- Ni5V2O9F3 [P1]: DFT-HSE06 computed energy band gap 2.28 eV
- rhombohedral Sr₂NF [No. 166], start: HSE06: G₀W₀@HSE06 lowest direct HSE06+G0W0 bandgap 3.44 eV, excess of the smallest direct quasiparticle bandgap over the fundamental one in one-shot GW from HSE06 0.08 eV
- cubic K₂CuCrF₆ [No. 225]: r2SCAN+U max. atomic moment 2.51 μB, magnetisation μ0M 0.00 T, energy gain of the FM state over the most stable alternative spin configuration -1 meV per magnetic atom
- monoclinic LiHCO₃ [No. 9]: DFT-HSE06 computed direct band gap 7.54 eV, ρ_calc 1.94 g/cm^3
- tetragonal PbMn₁₉O₂₀ [No. 87]: r2SCAN+U (remark: the magnetic order is undecided) max. atomic moment 4.28 μB, magnetisation μ0M 0.13 T, energy gain of the FM state over the most stable alternative spin configuration -50 meV per magnetic atom
- cubic Ca₂Pb [No. 225]: DFT-PBE enthalpy of formation -0.52 eV per atom [experimental value: Ca2Pb (orthorhombic, Pnma): formation enthalpy = -209.2 kJ/mol (298 K)]
- orthorhombic LiBe₂BS₄ [No. 31]: DFT-PBE atomic volume 14.8 Å^3/atom
- Li2MnOSe [P42/mmc]: DFT-r2SCAN net magnetic moment μ 0.00 Bohr magnetons per atom
- Mn(HCO2)2 [P21/c]: r2SCAN+U+rVV10 computed energy band gap 3.56 eV
- monoclinic Mg₇Ag [No. 12]: DFT-r2SCAN net magnetic moment μ 0.00 Bohr magnetons per atom
- hexagonal SrCdSi [No. 194]: DFT-r2SCAN ρ_calc 4.76 g/cm^3, ΔE vs. competing phases -37 meV/atom, energy of cohesion 2.95 eV per atom, Fermi-level density of states 0.07 per eV per atom
- 1T-CrTe2 [P-3m1]: DFT-PBE net magnetic moment μ 0.82 Bohr magnetons per atom [experimental value: saturation moment per atom = 0.7 μB (magnetisation)]